First-principles data

| Formula | Space group | System | Theory | Remark | Result | experimental value |
|---|---|---|---|---|---|---|
| orthorhombic GaAl4Sb5 | No. 44 | - | HSE06@PBE | - | computed bandgap energy 1.5 eV | Al0.8Ga0.2Sb (alloy, F-43m): band gap 1.49 eV (300 K, cast ingot, p-type 8.6e17 to 2.8e18 cm-3, optical) |
| monoclinic RbAuCl3 | No. 12 | - | revTPSS | doubtful: it includes the strain energy of another functional's geometry | formation energy per atom -1.0 eV atom⁻¹ | - |
| In2GaAlP4 | P-42m | neutral Ga vacancy, 32-atom cell, from the pure elements | DFT (PBE) | - | E_f 4.5 eV | - |
| Ag3Li2Cd | P-3m1 | - | DFT (PBEsol) | - | density ρ 7.675 g/cm^3; mean NN distance 2.691 Å; cell length a 4.504 Å; length of lattice vector c 5.541 Å; average bond length from Cd to its 8 closest atoms 2.828 Å; average bond length from Li to its 8 closest atoms 2.744 Å | - |
| MnFe2Ni9 | P-3m1 | (0001) surface, 12.1 Å film | SevenNet-0 (machine-learned potential) | - | surface energy γ 1.7 J/m² | - |
| cubic Ba3Sr(110) | No. 225 | 10.3 Å thick film | DFT (PBE) | doubtful: it includes the strain energy of another functional's geometry | surface energy γ 0.3 J/m² | - |
| monoclinic tantalum ditelluride | No. 12 | - | DFT (PBEsol) | - | smallest interatomic separation 2.658 Å | - |
| W2MoS5Se | - | neutral S-on-W antisite (next to 5 S and 1 Se) in a sheet, 27-atom cell | DFT (PBEsol) | doubtful | CBM depth below vacuum 4.9 eV | - |
| orthorhombic HfZrO4 (HZO) | No. 59 | (010)-oriented surface, 5.4 Å thick film | DFT (PBE) | - | mean NN distance 2.068 Å; slab thickness d between the centres of the outermost atoms 3.975 Å; smallest interatomic separation 2.037 Å | - |
| ScNbCo2Sb2 | R3m | - | PET-OMat-S (machine-learned potential) | - | formation energy per atom -0.6 eV atom⁻¹ | - |
| tetragonal Cd2SeS | No. 115 | - | HSE06@PBE | - | computed bandgap energy 1.7 eV | - |
| tetragonal HfZrNb2O8 | No. 121 | - | DFT (r2SCAN) | doubtful: it includes the strain energy of another functional's geometry | ΔH_mix relative to ZrNbO4 (P-4m2) and HfNbO4 (P-4m2) -0.059 meV per atom | - |
| rhombohedral Sn2SSe | No. 166 | Sb dopant on a Se site, substituted fraction x = 1/7 | DFT (PBE) | - | computed gap between the highest occupied and lowest unoccupied levels 0.000 eV | - |
| rhombohedral CoPd(10-10) | No. 166 | 5.4 Å thick film | MACE-MPA-0 (machine-learned potential) | - | surface energy γ 1.7 J/m² | - |
| rhombohedral InAlPSb(11-20) | No. 160 | 4.2 Å thick film | DFT (PBEsol) | - | VBM depth below vacuum 5.4 eV | - |
| FePdNi2 | I4/mmm | (100) surface, 5.4 Å film | DFT (PBEsol) | - | density of electronic states g(E) within roughly 0.2 eV on either side of the Fermi level 1.132 states/eV per atom; spin polarization near the Fermi level -71.97 %; highest spin magnetic moment among all atomic sites 3.099 μ_B | - |
| SrTiO3 | R3m | - | PET-MAD-S 1.6 (machine-learned potential) | - | V/N 12 Å³/atom | SrTiO3 (Pm-3m): volume 11.91 Å³/atom (diffraction) |
| GeSiO4 | P21/c | - | RPBE | doubtful: it includes the strain energy of another functional's geometry | formation energy per atom -1.9 eV atom⁻¹ | - |
| orthorhombic Fe5Co2 | No. 69 | - | DFT (r2SCAN) | - | density of electronic states g(E) within roughly 0.4 eV on either side of the Fermi level 0.527 states/eV per atom; spin polarization near the Fermi level -49.50 %; highest spin magnetic moment among all atomic sites 2.867 μ_B | - |
| 3C-gallium(III) phosphide(110) | - | 17.3 Å thick film | HSE06@PBE | - | VBM depth below vacuum 5.7 eV | ionisation energy 6.01 eV ((110) face) |
| trigonal MoSSe | No. 164 | atomically thin sheet, 2 ML | PBE+D3(BJ) | - | mean NN distance 2.446 Å; geometric thickness (center to center of the outermost atoms) 9.539 Å; mean interlayer d-spacing 6.352 Å | - |
| rhombohedral Pt3NiAl4 | No. 146 | neutral B interstitial, -0.5% biaxial strain in the (0001) plane (cubic {111}), 32-atom supercell | DFT (PBEsol) | - | density of electronic states g(E) within roughly 0.4 eV on either side of the Fermi level 0.196 states/eV per atom | - |
| rhombohedral Sn2GeSi | No. 160 | - | PET-OMat-S (machine-learned potential) | - | V/N 29 Å³/atom | - |
| tetragonal Cs2SnICl5 | No. 107 | - | B3LYP | doubtful: it includes the strain energy of another functional's geometry | ΔH_mix relative to Cs2SnI6 (Fm-3m) and Cs2SnCl6 (Fm-3m) 11.87 meV per atom | - |